DFT results

Crystal, Symmetry, System, Method, Remark, Average volume per atom [A^3/atom], experiment
BaNb2O6, "C2/m, No. 12", uniaxial [001] strain of -0.8%, HISS+SOC, -, 15.4, unstrained BaNb2O6 (P21/c): volume = 13.86 Å³/atom (diffraction)
ScCu4In, "F-43m, No. 216", uniaxial [001] strain of +2.4%, OFR2, -, 14.3, -
Li3YAs2, "P-3m1, No. 164", -, PBEsol, -, 17.0, -
ordered Ge0.5Si2.5N4, "F-43m, No. 216", uniaxial [111] strain of +1.6%, r2SCAN+D3(BJ)-ATM, -, 8.6, -
CoPdNi4, "F-43m, No. 216", -, mBEEF, -, 11.5, -
CuHg2InTe4, Cm, +3.6% biaxial strain in the (010) plane, N12, -, 34.1, -
Cd2AgAu5, I4/mmm, -, r2SCAN, -, 18.0, -
Si3C, R-3m, -, HSEsol, -, 14.5, -
HfV3B8, P6/mmm, -, r2SCAN+D3(BJ), -, 8.2, -
Ca4MgSe5, R-3m, -, HSE06, -, 25.0, -
Li2TiO3, "Cmmm, No. 65", -, HSE06, -, 9.1, Li2TiO3 (C2/c): volume = 8.86 Å³/atom (diffraction)
AuAsS2, "P-1, No. 2", -, r2SCAN, -, 25.1, -
Y4Lu2WO12, "P-1, No. 2", -, PBEsol, -, 13.1, -
NaCl-type BaO, -, -, PBEsol, -, 20.7, -
Mn2Pd3Cu, "P4/mmm, No. 123", -, HSEsol, doubtful: it relaxed to a cell whose proportions differ from the given one's by over 8%, 14.2, -
Mg2Cd2Zn2Te5S, "C2, No. 5", -, PBEsol, -, 29.8, -
CsInBr2, "R-3m, No. 166", "biaxial ε∥ = +1.5%, (0001) plane", CHGNet 0.3.0 (machine-learned potential), -, 43.8, -
PbHgSTe, "Cm, No. 8", -, PBEsol, -, 28.0, -
Zr2Ir3In2, "R-3m, No. 166", -, PET-OMat-S (machine-learned potential), -, 19.4, -
CaPdAg4, F-43m, -0.5% biaxial strain in the (111) plane, r2SCAN, -, 19.1, -
HfTeH2, "R3m, No. 160", -, r2SCAN+SOC, -, 13.8, -
SrLaRu2Sn2, "P4mm, No. 99", -, r2SCAN+SOC, -, 25.8, -
Bi3SbSe6, "Pm, No. 6", -, SCAN+rVV10, -, 28.5, -
hexagonal Mn3Ge, "P6_3/mmc, No. 194", "biaxial ε∥ = +1.6%, (0001) plane", PBEsol, -, 11.7, -
ordered CdSn0.5Ge0.5P2, "I-4, No. 82", -, LDA, -, 22.9, -
Cs2GeCl5I, "I4mm, No. 107", -, BEEF-vdW, -, 36.0, -
In4AsP3, Pm-3m, -2% uniaxial strain along [110], PET-OMat-S (machine-learned potential), -, 21.7, -
CaCdLaAg, "P4mm, No. 99", -, PBEsol, -, 26.5, -
Ti2VC3, "P4/mmm, No. 123", -, PET-OMat-S (machine-learned potential), -, 9.8, -
SrHgO2, P63/mmc, -, rVV10, -, 20.8, SrHgO2 (P3221): volume = 20.14 Å³/atom (diffraction)
ordered Cd0.2Zn0.8S0.8Te0.2, "R3m, No. 160", -, PBEsol, -, 21.9, -
ZrV2C2, "Immm, No. 71", -, r2SCAN+D3(BJ), -, 12.1, -